Calculated properties

Task: estimate the DFT (PBEsol) result for La$_2$Cu (No. 140).
Answer: N(E) within ~0.2 eV of E$_F$ 1.226 states/eV per atom, G$_{VRH}$ 5.18 GPa, modulus of elasticity (Hill average) 14.89 GPa, elastic stiffness coefficient c$_{11}$ 59.79 GPa, elastic stiffness coefficient c$_{12}$ 55.25 GPa and elastic stiffness coefficient c$_{13}$ 33.37 GPa

Q: What does SCAN0 give for barium metavanadate (No. 12)?
A: The calculated smallest direct gap is 5.462 eV.

Q: What does DFT (PBEsol) give for BaSc$_2$O$_2$ (No. 139)?
A: The elastic stiffness coefficient c$_{33}$ is 45.71 GPa, the elastic stiffness coefficient c$_{44}$ is 10.15 GPa, the ħω_p (directional average) is 1.724 eV, the bare in-plane plasma frequency ω$_p$,ab is 1.612 eV, the intraband plasma frequency ω$_p$ (E ∥ c) is 1.928 eV and the ρ × λ (directional average) is 42.70 10⁻¹⁶ Ω m².

Q: What does DFT (PBEsol) give for Sr$_2$Ag$_2$AsPO$_8$ (No. 38) (+1% uniaxial strain along [010])?
A: The calculated bandgap energy is 1.55 eV.

Q: What does DFT (PBEsol) give for Al$_4$P$_3$N (No. 221)?
A: The formation enthalpy is -0.24 eV per atom.

Task: estimate the r2SCAN+SOC result for AgGeSb (No. 186).
Answer: volume 23.5 Å³/atom

Q: What does r2SCAN meta-GGA give for NaCa$_2$CsCl$_6$ (No. 146) (remark: doubtful)?
A: The hole effective mass (harmonic mean over directions) is 2.452 m0.

Task: estimate the DFT (PBEsol) result for NbMnPt$_2$ (No. 139) (remark: not the ground state).
Answer: speed of sound (longitudinal, polycrystalline) 5.115 km/s, v$_t$ (polycrystal) 2.811 km/s and Debye temperature (elastic) 380.6 K

Task: estimate the DFT-LDA result for SrHOI (P63mc) (at 1.5 GPa).
Answer: calculated bandgap energy 3.37 eV

Q: What does HSE06 hybrid DFT give for SbGa3P2As2 (P3m1) (at 4 GPa)?
A: The lowest q = 0 optical phonon frequency ν$_{opt}$ (minus sign if imaginary) is -35.25 1/cm.

Task: estimate the r2SCAN meta-GGA result for Hf$_2$InN (No. 166).
Answer: a-axis lattice constant 3.225 angstrom, lattice parameter c 22.33 angstrom, volumetric mass density 12.03 g cm⁻³ and average nearest-neighbor distance 2.456 angstrom

Task: estimate the r2SCAN meta-GGA result for Ti$_3$Se (No. 167).
Answer: volumetric mass density 4.947 g cm⁻³, average nearest-neighbor distance 2.435 angstrom, a-axis lattice constant 5.701 angstrom, lattice parameter c 15.92 angstrom and mean distance between the selenium site and the 6 closest atoms 2.435 angstrom

Task: estimate the MACE-MPA-0 (machine-learned potential) result for Ti$_2$ZnGa (No. 139).
Answer: lowest q = 0 optical phonon frequency ν$_{opt}$ (minus sign if imaginary) 153.9 1/cm

Q: What does r2SCAN meta-GGA give for LaAgAu3In (R3m)?
A: The volumetric mass density is 12.44 g cm⁻³, the average nearest-neighbor distance is 2.949 angstrom, the a-axis lattice constant is 5.673 angstrom, the lattice parameter c is 13.69 angstrom, the average distance d$_{avg}$ from Ag to the 6 nearest atoms is 2.809 angstrom and the average distance d$_{avg}$ from Au to the 6 nearest atoms is 2.827 angstrom.

Task: estimate the r2SCAN meta-GGA result for NaFeO3 (R-3).
Answer: formation enthalpy -1.50 eV per atom

Task: estimate the vdW-DF2 result for CoGeN$_2$ (No. 194).
Answer: volume 11.4 Å³/atom

Task: estimate the vdW-DF3-opt1 result for InPS$_3$ (No. 71).
Answer: volume 22.8 Å³/atom

Q: What does HSE06 hybrid DFT give for Ti$_3$Mg$_2$ (No. 166)?
A: The N(E) within ~0.2 eV of E$_F$ is 0.707 states/eV per atom, the degree of spin polarisation around E$_F$ is 4.61 % and the maximum local spin moment is 1.066 Bohr magnetons.

Task: estimate the SevenNet-0 (machine-learned potential) result for Mg$_2$AlTaO$_6$ (No. 225) (remark: without LO-TO splitting).
Answer: highest optical phonon frequency at Γ 992 1/cm

Q: What does PET-OMAD-S (machine-learned potential) give for MgSn$_2$Se$_2$Te (No. 156)?
A: The formation enthalpy is -0.60 eV per atom.

Q: What does r2SCAN meta-GGA give for Hf4Nb4ZnIn (Cmmm)?
A: The formation enthalpy is -0.12 eV per atom.

Task: estimate the r2SCAN meta-GGA result for wurtzite boron monophosphide (-3.6% uniaxial strain along [0001]).
Answer: volume 11.3 Å³/atom
When unstrained BP (F-43m) is measured, the volume is 11.77 Å³/atom (diffraction).

Task: estimate the r2SCAN+D4+SOC result for Ga$_5$SbAs$_4$ (No. 119).
Answer: calculated smallest direct gap 0.516 eV

Q: What does HSE06 hybrid DFT give for Mg$_2$HgZn$_2$Se$_5$ (No. 119)?
A: The calculated bandgap energy is 1.90 eV.

Task: estimate the r2SCAN meta-GGA result for TiW$_4$ (No. 2).
Answer: volume 15.9 Å³/atom

Q: What does DFT-LDA give for CaY$_2$Pt$_2$Au (No. 107)?
A: The volume is 20.7 Å³/atom.

Q: What does r2SCAN meta-GGA give for BaMg$_2$Sb$_2$ (No. 70)?
A: The calculated smallest direct gap is 0.804 eV.

Task: estimate the HISS result for ZnSnSe (No. 156) (on the lattice of HgSnSe) (remark: without LO-TO splitting).
Answer: highest optical phonon frequency at Γ 130 1/cm

Task: estimate the MS-PBEl result for Ti2C (Fd-3m).
Answer: formation enthalpy -0.69 eV per atom

Q: What does r2SCAN meta-GGA give for ScPtNiSn (No. 216)?
A: The formation enthalpy is -0.75 eV per atom.

Q: What does DFT (PBEsol) give for B20 MnSi (P213) (+2.25% biaxial strain in the (001) plane)?
A: The total magnetic moment per atom is 0.47 μ_B/atom.
Experiment gives unstrained MnSi (B20, P213) a saturation moment per atom of 0.2 μB (spontaneous moment per Mn; helimagnetic in zero field).

Q: What does MACE-MPA-0 (machine-learned potential) give for SrPt$_2$Hg$_3$ (No. 191)?
A: The volume is 23.5 Å³/atom.